Computed values

| Crystal | Symmetry | System | Theory | Remark | Result | experiment |
|---|---|---|---|---|---|---|
| rhombohedral tin monocarbide (SnC) | #160 | - | DFT-PBEsol | - | cell volume per atom 15.9 Å³ per atom | - |
| L12 Fe3Ga | #221 | -1.5% uniaxial deformation along [111] | MN15-L | - | electronic density of states near the Fermi level (within about 0.2 eV) 0.585 states/eV per atom; average Fermi velocity 3.630 10⁵ m/s; spin polarisation near the Fermi level -45.88 %; largest single-site spin moment (m_max) 2.717 Bohr magnetons | unstrained Fe3Ga (Fm-3m): ordered moment = 2.5 μB (for Fe) |
| tetragonal Cu6MgGe | #123 | - | DFT-r2SCAN | - | mass per unit volume 7.865 g/cm³; average distance from each atom to its closest neighbor 2.579 Å; lattice parameter along the a axis 3.731 Å; lattice parameter c 7.252 Å; ⟨d⟩ from the Mg site to its 12 NNs 2.642 Å | - |
| cubic UCo4Sn | #216 | +1% uniaxial deformation along [111] | HISS | - | calculated VBM–CBM gap 0.00 eV | - |
| tetragonal Cs3NiO2 | #136 | - | DFT-HSE06 | - | largest single-site spin moment (m_max) 0.950 Bohr magnetons | - |
| rhombohedral strontium hafnium oxide (SrHfO3) | #167 | - | DFT-r2SCAN | - | cell volume per atom 13.7 Å³ per atom | - |
| tetragonal Hg2Mg5S7 | #119 | - | DFT-HSE06 | - | c13 52.21 GPa; c33 71.27 GPa; c44 30.02 GPa; VRH Poisson's ratio 0.349; isotropic aggregate VP 4.782 km/s; transverse elastic wave velocity in the polycrystal 2.302 km/s | - |
| Nb3GaN | Cmcm | - | DFT-r2SCAN | - | electronic density of states near the Fermi level (within about 0.2 eV) 0.466 states/eV per atom | - |
| monoclinic MnHgF2 | #12 | - | DFT-PBEsol | - | ⟨d⟩ from the F site to its 3 NNs 2.133 Å | - |
| K2BaSnI6 | R3 | at 4 GPa | PET-OMat-S+D3(BJ) (machine-learned potential) | - | cell volume per atom 36.9 Å³ per atom | - |
| AgCu2Al4 | R-3m | - | HISS | - | calculated VBM–CBM gap 0.00 eV | - |
| NiPt3 | P4/nmm | on the lattice of IrPt3 | DFT-r2SCAN | - | electronic density of states near the Fermi level (within about 0.2 eV) 1.291 states/eV per atom; spin polarisation near the Fermi level -36.18 %; largest single-site spin moment (m_max) 0.906 Bohr magnetons | - |
| SnTe3 | P4/nmm | - | DFT-PBEsol | - | cell volume per atom 31.0 Å³ per atom | - |
| trigonal MgMnF6 | #149 | - | MACE-MPA-0 (machine-learned potential) | without LO-TO splitting | highest phonon wavenumber at q = 0 (without LO–TO splitting) 548 cm⁻¹ | - |
| rhombohedral SnCd6Se5Te2 | #160 | - | DFT-HSE06 | - | cell volume per atom 31.7 Å³ per atom | - |
| monoclinic Al6NP3As2 | #6 | - | MS0 | - | electron effective mass 0.23 m0 | - |